First-principles data

Within r2SCAN, TiCdP2O8 [C2/m] is found to have an average of the 6 shortest interatomic distances from the Cd site of 2.371 angstrom.
Pt3Ni4 [R3] was studied in PBEsol, where its wavenumber of the lowest-lying optical phonon at the Brillouin zone centre (negative if imaginary) equals 104.4 1/cm.
Within r2SCAN, Cu2Ba4S5O [C2/m] is found to have a computed direct gap Eg,dir of 0.428 eV.
In6Hf10N [P-31m] was studied in PET-OMat-S (machine-learned potential), where its wavenumber of the lowest-lying optical phonon at the Brillouin zone centre (negative if imaginary) equals 25.80 1/cm.
Within PET-OMat-S (machine-learned potential), FeBiTe [P21/c] (remark: without LO-TO splitting) is found to have a highest-frequency Γ mode without LO–TO splitting of 263 1/cm.
Al3AuSc2 [P3m1] was studied in PBEsol, where its volumetric mass density equals 5.659 g/cc, its mean nearest-neighbour (NN) spacing equals 2.705 angstrom, its lattice constant a equals 4.458 angstrom, its lattice parameter c equals 6.270 angstrom and its average distance from the Al site to the atoms in its nearest-neighbour shell equals 2.854 angstrom.
Nb11Ti [Cmmm] (-3% uniaxial strain along [100], other dimensions held) was studied in PBEsol, where its density of states within about 0.4 eV of the Fermi energy equals 1.389 states/eV per atom.
As measured, unstrained AlCuO2 (P63/mmc) has a = 2.858, c = 11.293 Å (diffraction). As measured, unstrained AlCuO2 (rhombohedral, R-3m) has a density of 5.104 g/cm³ (X-ray). Within HSE06, 2H-AlCuO2 [P63/mmc] (+1.5% biaxial strain in the (10-10) plane) is found to have a lattice parameter c of 11.48 angstrom, a volumetric mass density of 4.984 g/cc, a mean nearest-neighbour (NN) spacing of 1.897 angstrom, a minimum first-shell coordination distance d_min of Al of 1.903 angstrom, a longest Al bond length in the first coordination shell of 1.929 angstrom and a perpendicular strain ε⊥ along the (10-10) normal of -0.786 %.
In experiments on Al2BaO4 (P63), the optical gap is 6.5 eV (roughly, at 10 K, by ultraviolet excitation spectroscopy, on a powder). Within PBE0, paraelectric Al2BaO4 (+1.2% biaxial strain in the (0001) plane) is found to have a computed direct gap Eg,dir of 6.379 eV.
Ti2Ni4ZnAl [P-3m1] (on the lattice of Hf2Ni4ZnAl) was studied in PBEsol, where its density of states within about 0.2 eV of the Fermi energy equals 0.833 states/eV per atom, its shear modulus (VRH average) equals 39.40 GPa, its VRH Young's modulus equals 106.2 GPa, its single-crystal elastic constant C11 equals 185.8 GPa, its single-crystal elastic constant C12 equals 101.8 GPa and its single-crystal elastic constant C13 equals 74.41 GPa.
Within rev-vdW-DF2, NbV2Se4Te2 [P-6m2] is found to have a density of states within about 0.2 eV of the Fermi energy of 0.803 states/eV per atom, a spin polarisation near the Fermi level of -22.75 % and a max. atomic spin moment ms of 0.849 Bohr magnetons.
Within PET-OMat-S (machine-learned potential), BaGdS2 [R-3m] (-3.6% biaxial strain in the (0001) plane, other dimensions held) is found to have a strain-induced change in total energy of 29.71 meV atom⁻¹ and a mean in-plane normal stress in the tension-positive convention of -5.310 GPa.